{"formula": "Zr3Si3N8", "sg": "#146", "xc": "DFT-PBE", "conduction-band effective mass [m₀]": 1.07}
{"formula": "AlB7As8", "sg": "Imm2", "xc": "DFT (LDA)", "V/N [Å³/atom]": 18.6}
{"formula": "HfTaAlC", "sg": "#164", "case": "P-3m1 ordering, 17% unlike pairs", "xc": "DFT-PBEsol", "remark": "doubtful: it includes the strain energy of another functional's geometry", "ΔEf [eV atom⁻¹]": -0.72}
{"formula": "CdSiSeTe2", "sg": "#160", "case": "-2.4% isotropic strain within the (0001) plane", "xc": "rVV10", "total energy per atom referenced to zero strain [meV/atom]": 8.726, "mean in-plane stress σ∥ (positive = tensile) [GPa]": -2.280}
{"formula": "WNbSe2Te2", "sg": "#187", "xc": "PBE+D3(BJ)", "DOS near EF (about ±0.2 eV) [states/eV per atom]": 0.799}
{"formula": "Mo4S7Se", "sg": "Pm", "case": "-1.5% biaxial strain in the (001) plane", "xc": "DFT-PBE", "calculated electronic band gap [eV]": 0.77}
{"formula": "orthorhombic tridymite (SiO2)", "sg": "#20", "case": "-0.75% isotropic strain within the (001) plane", "xc": "non-SCC DFTB (tight binding)", "V/N [Å³/atom]": 13.7, "experiment": "unstrained SiO2 (C2221): volume = 15.08 Å³/atom (diffraction)"}
{"formula": "LiInSe2", "sg": "Pna21", "case": "-3% biaxial strain in the (010) plane, other dimensions held", "xc": "WC", "conduction-band effective mass [m₀]": 0.21}
{"formula": "CaFe2S4", "sg": "#141", "case": "pressurized to 6 GPa", "xc": "DFT-PBE", "relative volume change [%]": -11.60}
{"formula": "Sn3Si4C3Ge4", "sg": "#160", "case": "pressurized to 4 GPa", "xc": "DFT (LDA)", "DOS near EF (about ±0.4 eV) [states/eV per atom]": 0.290}
{"formula": "TiSiC2", "sg": "P3m1", "case": "+2% biaxial strain in the (0001) plane, other dimensions held", "xc": "DFT-PBE", "calculated minimum vertical band gap [eV]": 1.191}
{"formula": "Nb2Ti6Si7Ge", "sg": "Pmmm", "case": "at 4 GPa", "xc": "DFT-PBEsol", "calculated electronic band gap [eV]": 0.00}